Relaxed structures from a DFT study of Cr on Si's site in GeSi (F-43m)

They can include metastable forms and reference structures, such as a clean host or a free molecule. Learned potentials proposed many of the starting structures, and made any amorphous part.

A periodic cell (CrGe27Si26, charge +2, net moment 4 μB), relaxed in DD-RSH-CAM with forces of up to 0.12 eV/Å left:
54
Lattice="-8.3202 0 8.3202 0 8.3202 8.3202 -8.3202 8.3202 0" pbc="T T T"
Ge -8.307 5.523 2.784
Ge -2.801 5.579 2.799
Ge -5.518 8.299 2.786
Ge -0.268 3.022 3.035
Si -4.179 4.157 4.148
Si -6.943 6.947 4.138
Si -9.74 9.63 4.203
Ge -5.528 5.577 5.527
Ge -2.773 2.826 5.561
Ge -8.292 8.304 5.574
Ge -2.754 8.308 5.564
Ge -5.522 11.054 5.564
Ge -8.325 13.896 5.591
Si -6.967 4.178 6.895
Si -9.699 6.918 6.928
Si -4.152 6.934 6.946
Si -12.436 9.623 6.908
Si -6.923 9.704 6.947
Si -9.678 12.474 6.969
Ge -5.319 2.965 8.101
Ge -8.303 5.555 8.328
Ge -16.623 8.316 8.331
Ge -11.052 8.299 8.338
Ge -5.54 8.309 8.325
Ge -8.299 11.076 8.338
Ge -2.787 11.064 8.308
Ge -5.535 13.84 8.323
Ge -11.052 13.899 8.319
Si -9.75 4.185 9.654
Si -12.494 6.944 9.678
Si -6.927 6.936 9.709
Si -9.687 9.701 9.714
Si -4.166 9.707 9.706
Si -6.925 12.479 9.711
Cr -15.255 10.006 9.774
Si -12.427 12.485 9.767
Si -9.669 15.27 9.755
Ge -5.549 5.549 11.083
Ge -8.308 8.309 11.097
Ge -2.801 8.306 11.084
Ge -11.062 11.056 11.118
Ge -5.55 11.08 11.088
Si -9.691 6.936 12.486
Si -12.465 9.677 12.484
Si -6.928 9.706 12.476
Si -15.198 12.495 12.529
Si -9.697 12.475 12.489
Si -12.477 15.234 12.483
Ge -5.551 8.304 13.842
Ge -8.323 11.064 13.86
Ge -11.084 13.854 13.864
Si -12.469 12.479 15.245
Si -9.686 9.689 15.273
Si -15.212 15.269 15.289

A periodic cell (CrGe27Si26, charge +1, net moment 3 μB), relaxed in DD-RSH-CAM with forces of up to 0.12 eV/Å left:
54
Lattice="-8.3202 0 8.3202 0 8.3202 8.3202 -8.3202 8.3202 0" pbc="T T T"
Ge -8.32 5.536 2.795
Ge -2.792 5.574 2.785
Ge -0.172 2.897 2.965
Si -4.175 4.156 4.149
Si -6.929 6.955 4.134
Si -9.739 9.629 4.209
Ge -5.535 5.588 5.518
Ge -2.768 2.81 5.555
Ge -8.296 8.298 5.575
Ge -5.525 11.066 5.558
Si -6.945 4.177 6.893
Si -9.695 6.909 6.94
Si -4.15 6.934 6.941
Si -12.432 9.614 6.906
Si -6.925 9.707 6.946
Si -9.681 12.477 6.961
Ge -5.304 2.95 8.101
Ge -13.849 5.535 8.323
Ge -8.305 5.538 8.337
Ge -11.06 8.288 8.349
Ge -5.542 8.314 8.325
Ge -8.304 11.085 8.342
Ge -2.766 11.069 8.318
Ge -11.048 13.908 8.327
Ge -16.576 8.351 8.385
Si -9.739 4.171 9.702
Si -12.499 6.943 9.717
Si -6.931 6.937 9.711
Si -9.698 9.705 9.72
Si -4.164 9.709 9.707
Cr -15.221 10.041 9.694
Si -12.421 12.497 9.746
Si -6.93 12.493 9.714
Si -9.668 15.271 9.729
Ge -13.91 8.364 11.042
Ge -5.556 5.543 11.091
Ge -8.32 8.31 11.103
Ge -2.793 8.304 11.084
Ge -11.079 11.065 11.124
Ge -5.555 11.088 11.087
Si -9.704 6.93 12.497
Si -12.484 9.663 12.48
Si -6.937 9.709 12.477
Si -15.23 12.49 12.532
Si -9.706 12.473 12.501
Si -12.483 15.236 12.482
Ge -5.566 8.301 13.849
Ge -11.081 8.326 13.883
Ge -8.326 11.067 13.875
Ge -16.63 13.897 13.905
Ge -11.095 13.859 13.874
Si -9.68 9.666 15.285
Si -12.467 12.467 15.257
Si -15.243 15.264 15.293

A periodic cell (CrGe27Si26, charge +2, net moment 4 μB), relaxed in DD-RSH-CAM:
54
Lattice="-8.3202 0 8.3202 0 8.3202 8.3202 -8.3202 8.3202 0" pbc="T T T"
Ge -2.803 5.577 2.786
Ge -0.226 2.968 3.005
Si -4.177 4.159 4.14
Si -6.948 6.948 4.128
Si -9.74 9.62 4.204
Ge -2.769 2.825 5.545
Ge -5.534 5.577 5.514
Ge -2.778 8.312 5.539
Ge -0.014 5.57 5.572
Ge -8.298 8.293 5.575
Ge -5.524 11.053 5.565
Si -6.971 4.174 6.889
Si -9.703 6.91 6.932
Si -4.156 6.931 6.929
Si -12.431 9.622 6.897
Si -6.925 9.698 6.944
Si -9.679 12.472 6.958
Ge -5.306 2.974 8.088
Ge -8.307 5.547 8.329
Ge -2.746 5.569 8.301
Ge -11.059 8.293 8.338
Ge -5.541 8.3 8.319
Ge -0.032 8.271 8.289
Ge -8.305 11.072 8.332
Ge -2.787 11.059 8.308
Ge -5.535 13.835 8.325
Si -9.746 4.172 9.661
Si -12.506 6.946 9.682
Si -6.93 6.933 9.707
Si -9.691 9.698 9.712
Si -4.168 9.699 9.702
Cr -15.282 9.989 9.671
Si -6.929 12.472 9.708
Si -12.433 12.484 9.769
Si -9.684 15.246 9.757
Ge -5.553 5.551 11.088
Ge -13.887 8.331 11.068
Ge -8.317 8.3 11.096
Ge -2.802 8.3 11.083
Ge -11.068 11.052 11.116
Ge -5.551 11.075 11.085
Ge -8.309 13.834 11.105
Si -9.707 6.931 12.482
Si -12.494 9.678 12.462
Si -6.934 9.7 12.469
Si -15.198 12.485 12.526
Si -9.703 12.469 12.487
Si -12.475 15.231 12.486
Ge -5.556 8.301 13.838
Ge -8.326 11.059 13.852
Ge -11.089 13.844 13.869
Si -9.706 9.688 15.252
Si -12.473 12.469 15.251
Si -15.209 15.248 15.276
